First-principles data

| Formula | Space group | Case | experiment | Theory | Remark | Result |
|---|---|---|---|---|---|---|
| LiNPb | P4$_2$/mmc | - | - | PET-MAD-S 1.6 (machine-learned potential) | - | elastic constant C11 105.2 GPa; elastic constant C12 35.31 GPa; elastic constant C13 49.06 GPa; elastic constant C33 124.9 GPa; elastic constant C44 -6.42 GPa |
| CSiSnTa | Pmm2 | -0.5% uniaxial strain along [001] | - | GGA-PBEsol | - | density of states within about 0.2 eV of the Fermi level 0.633 states/eV per atom |
| Sc5InN6 | C2/m | - | - | GGA-PBE | - | hole mass (harmonic mean over directions) 0.512 m_e |
| alpha-Ga4GeO8 | C2/m | at 3 GPa | Ga4GeO8 (C2/m) at ambient pressure: volume 10.84 Å³/atom (diffraction) | BLYP | - | volume 12 Å³ per atom |
| BiTeCl | P63mc | +2% biaxial strain in the (0001) plane | - | PET-MAD-S 1.6+D3(BJ) (machine-learned potential) | - | lowest optical phonon at the zone centre (negative if imaginary) 20.61 cm⁻¹ |
| Ga5AlN6 | P31m | -1% uniaxial strain along [11-20] | - | HSE06@PBE | - | theoretical band gap 3.3 eV |
| Ti2NbN3 | Cmmm | - | - | MACE-MPA-0 (machine-learned potential) | - | volume 10 Å³ per atom |
| BN (boron nitride) | F-43m | -1% biaxial strain in the (001) plane | unstrained BN (F-43m): refractive index 2.1 (300 K, infrared); unstrained BN (hexagonal layered (hBN), P63/mmc): size of the birefringence 0.9 (single crystal, at 250 nm, optically negative, imaging spectroscopic ellipsometry); unstrained BN (zincblende, F-43m): electronic permittivity 4.46 (300 K) | DFT-LDA | - | mean electronic relative permittivity 4.528; long-wavelength refractive index (mean over directions) 2.128; birefringence (extraordinary less ordinary index) 0.014 |
| Al$_2$LaO$_6$Y | Fm-3m | - | - | SevenNet-l3i5 (machine-learned potential) | - | lowest optical phonon at the zone centre (negative if imaginary) -218.2 cm⁻¹ |
| GeHfO$_8$SiTi | Imm2 | - | - | GGA-PBE | doubtful: it includes the strain energy of another functional's geometry | energy of formation -2.6 eV per atom |
| CdI2-type ferrous bromide | - | +2% uniaxial strain along [11-20] | unstrained FeBr2 (P-3m1): ordered moment 4.2 μB (for Fe, 4.2 K) | r²SCAN+rVV10 | - | density of states within about 0.2 eV of the Fermi level 0.842 states/eV per atom; mean Fermi velocity 1.513 10⁵ m/s; spin polarisation near the Fermi level -100 %; largest spin moment on one atom 3.580 μB |
| CdMgTe$_2$ | P3m1 | +1.6% biaxial strain in the (0001) plane | - | GGA-PBEsol | - | energy relative to the unstrained cell 3.337 meV/atom; mean in-plane stress, positive in tension 1.028 GPa |
| Ga$_2$SSe | P-6m2 | +2% uniaxial strain along [1-100] | - | optB88-vdW | - | mean electron mass 0.14 electron masses |
| zinc-blende cadmium sulphide | F-43m | - | a = 5.825 Å (cubic, 300 K), density 4.82 g/cm³ (cubic) | GGA-PBE | - | lattice constant a 5.932 Å; density 4.597 g/cm³; mean distance to the nearest neighbour 2.569 Å |
| Bi$_3$K$_5$Sr$_2$ | I4/mmm | - | - | MACE-MPA-0 (machine-learned potential) | - | elastic constant C44 8.35 GPa; Poisson's ratio (Hill average) 0.259; longitudinal speed of sound in a polycrystal 2.595 km/s; transverse speed of sound in a polycrystal 1.481 km/s; elastic Debye temperature 138.0 K |
| Hf$_3$S$_{10}$Zr$_2$ | - | 2D sheet, +1.5% uniaxial strain along a shortest lattice vector, other dimensions held | - | r2SCAN meta-GGA | - | ionization potential 6.8 eV |
| Zn6SeSTe4 | #21 | - | - | PBE+D3(BJ) | - | hole mass (harmonic mean over directions) 0.216 m_e |
| InScSe3 | P63/mmc | - | - | r²SCAN+rVV10 | - | mean electron mass 0.10 electron masses |
| PtSe$_8$Sn$_2$Zr | C2/m | - | - | PET-OMAD-S (machine-learned potential) | - | volume 25 Å³ per atom |
| HfCl$_4$ (hafnium tetrachloride) | P2/c | - | - | optB88-vdW | - | mean electron mass 2.32 electron masses |
| AgO$_2$Y | P-6m2 | started as P3m1 | - | WC | - | volume 16 Å³ per atom |
| Ga$_2$Hf$_2$InN$_5$ | R-3m | on the lattice of Sc2InHf2N5 | - | GGA-PBE | - | theoretical band gap 0.4 eV |
| Hg$_4$S$_5$Zn | I-4m2 | - | - | r2SCAN meta-GGA | - | lowest optical phonon at the zone centre (negative if imaginary) 13.70 cm⁻¹ |
| AgF$_3$Li$_2$ | C2/m | - | - | GGA-PBE | - | density 4.436 g/cm³; mean distance to the nearest neighbour 2.069 Å; lattice constant a 5.435 Å; lattice constant b 9.423 Å; lattice constant c 5.496 Å; β of the conventional cell 108.0 ° |